Computed values

L11 NiCu [R$\bar{3}$m] was studied in DFT-PBEsol, where its magnetic moment per atom equals 0.04 μB/atom.

Within PBE0@PBE, the (100) surface of BPS4 [I-4] (10.6 Å film) is found to have a CBM depth below vacuum of 2.63 eV.

Ba$_2$Mg$_4$PbSb$_3$ [P$\bar{4}$m2] was studied in PET-OMat-S (machine-learned potential), where its shear modulus (VRH average) equals 11.69 GPa, its Hill-averaged Young's modulus equals 31.52 GPa, its frequency of the highest optical mode at Γ in the computed cell equals 232.2 cm⁻¹, its ν (Hill average) equals 0.348, its longitudinal wave velocity of the polycrystalline aggregate equals 3.153 km s⁻¹ and its isotropic aggregate V$_S$ equals 1.520 km s⁻¹.

Within DFT-PBEsol, B20 nickel monosilicide (001) [P2$_1$3] (t$_{film}$ = 4.5 Å) is found to have a mean nearest-neighbour distance of 2.273 Å, a slab thickness between the outermost nuclei of 2.824 Å and a minimum atomic pair distance r$_{min}$ of 2.255 Å.

Within DFT-PBEsol, neutral H at an interstitial site in iron mononitride (FeN) [I$\bar{4}$m2] (Fe-rich chemical potentials, 32 atoms per supercell, biaxial ε$_∥$ = +2.4% in (001)) is found to have a defect formation enthalpy ΔH$_f$ of 0.34 eV.

Within DFT-PBEsol, TaInSe$_2$ (11$\bar{2}$0) [P$\bar{6}$m2] (t$_{film}$ = 8.5 Å) is found to have a mean nearest-neighbour distance of 2.628 Å, a slab thickness between the outermost nuclei of 7.245 Å and a minimum atomic pair distance r$_{min}$ of 2.444 Å.

A neutral Mg vacancy (site 2 of 5) in ordered Mg$_{0.875}$Zn$_{0.125}$O [P2/m] (simulation box of 32 atoms) was studied in DFT-PBE, where its calculated largest energy gap near the Fermi level equals 3.557 eV and its calculated energy of the lowest unoccupied state relative to the highest occupied state equals 0.000 eV.

Within PET-MAD-S 1.6 (machine-learned potential), α-calcium fluoride (111) (t$_{film}$ = 18.8 Å) is found to have a specific surface energy of 0.50 J/m2. When it is measured, the surface energy is 0.45 J/m² ((111) face, 298 K).

Within r2SCAN+rVV10, fluorite-type cobalt disilicide (111) (t$_{film}$ = 12.3 Å) is found to have a density of states within about 0.2 eV of the Fermi energy of 0.496 states/eV per atom.

ordered Hf$_{0.5}$Zr$_{0.5}$O$_2$ (010) [P2$_1$/m] (t$_{film}$ = 5.4 Å) was studied in HSE06@PBE, where its CBM depth below vacuum equals 1.78 eV.

Within DFT-PBE, a (111)-oriented surface of silicon (Si) (15.7 Å layer with hydrogen surface passivation) is found to have an ionization potential of 4.75 eV.

A (11$\bar{2}$0)-oriented surface of barium disilicide (BaSi$_2$) [P6/mmm] (t$_{film}$ = 8.2 Å) was studied in DFT-PBE (remark: doubtful: it includes the strain energy of another functional's geometry), where its specific surface energy equals 0.29 J/m2.

ordered Sn$_{0.5}$Ge$_{0.5}$O$_2$ (001) [P$\bar{4}$2$_1$m] (t$_{film}$ = 18.3 Å) was studied in PBE0@PBE, where its CBM depth below vacuum equals 5.07 eV.

Within DFT-PBE, a neutral Li vacancy in lithium thiogallate (LiGaS$_2$) [R3m] (simulation box of 28 atoms) is found to have a net magnetic moment of the simulation cell (spin only) of 1 μ_B and a highest spin magnetic moment among all atomic sites of 0.140 μ_B.

WGeSi (110) [I4mm] (t$_{film}$ = 4.6 Å) was studied in revPBE, where its work function φ equals 4.62 eV.

Within HSE06@PBE, a free-standing 2D crystal of ordered In$_{0.5}$Ga$_{0.5}$Se [P3m1] (number of layers: 1) (remark: doubtful) is found to have an ionization potential of 6.31 eV.

Within DFT-PBE, ScAlGa$_2$S$_6$ [R3] is found to have an E$_{mix}$ (ref. ScGaS$_3$ and AlGaS$_3$, both R3c) of 5.030 meV/atom.

A free-standing 2D crystal of β-lead(II) oxide (N = 4 layers) was studied in PBE+D3(BJ), where its ionization potential equals 4.67 eV.

Within DFT-PBEsol, Cd2ZnTe3 [Cc] is found to have a Cd–neighbour distance averaged over the 4 closest atoms of 2.805 Å.

gallium arsenide (GaAs) was studied in r2SCAN+D3(BJ)+SOC (remark: doubtful: it includes the strain energy of another functional's geometry), where its formation energy per atom equals -0.42 eV/atom. Measurements on GaAs (F-43m) find a formation enthalpy of -17 kcal/mol (298 K).

InAlPAs (11$\bar{2}$0) [R3m] (t$_{film}$ = 6.2 Å) was studied in hybrid DFT (HSE06), where its CBM depth below vacuum equals 4.57 eV.

Within optB88-vdW, SiGeCO$_2$ [C222$_1$] is found to have an electron effective mass m* of 0.53 m0.

In$_2$Al$_2$S$_5$O (100) [C2] (t$_{film}$ = 9.1 Å) was studied in DFT-PBE (remark: doubtful: it includes the strain energy of another functional's geometry), where its specific surface energy equals 0.42 J/m2.

Within DFT (LDA), a neutral S vacancy in a sheet of ordered SnSe$_{0.5}$S$_{1.5}$ (simulation box of 36 atoms) (remark: doubtful) is found to have a CBM depth below vacuum of 5.47 eV.

Within DFT (r2SCAN), SnSi$_4$C$_3$Ge$_2$ (11$\bar{2}$0) [R3m] (t$_{film}$ = 7.0 Å) is found to have a work function φ of 4.67 eV.

Within PET-OMAD-S (machine-learned potential), a neutral Pt-on-S antisite defect in Pt$_3$S$_2$Se$_4$ [C2/m] (27-atom supercell, referenced to the pure elements) is found to have a defect formation enthalpy ΔH$_f$ of 0.55 eV.

SiS2-type beryllium bromide was studied in PBE+D3(BJ), where its calculated largest energy gap near the Fermi level equals 5.341 eV and its calculated energy of the lowest unoccupied state relative to the highest occupied state equals 5.341 eV.

Within DFT-PBEsol, a (010)-oriented surface of löllingite (iron diarsenide) (t$_{film}$ = 18.0 Å) (remark: doubtful: it includes the strain energy of another functional's geometry) is found to have a specific surface energy of 1.64 J/m2.

Within DFT-PBE, TaWMoP3 [P3m1] is found to have a density of states within about 0.4 eV of the Fermi energy of 0.422 states/eV per atom.

quartz (silica) [P3$_2$21] was studied in DFT-PBEsol, where its mean atomic volume equals 12.8 Å³/atom. As measured, it has a volume of 12.57 Å³/atom (diffraction).

SnGe2 [C2/m] was studied in DFT-PBEsol, where its lattice parameter a equals 13.95 Å, its cell length b equals 4.217 Å, its lattice constant c equals 5.983 Å, its density equals 5.504 g/cm^3, its mean nearest-neighbour distance equals 2.519 Å and its β (conventional cell) equals 115.1 deg.

Within DFT-PBEsol, a (001)-oriented surface of cesium strontium bromide (CsSrBr$_3$) [Pnma] (t$_{film}$ = 12.1 Å) is found to have a mean nearest-neighbour distance of 3.079 Å, a slab thickness between the outermost nuclei of 10.90 Å and a minimum atomic pair distance r$_{min}$ of 2.883 Å.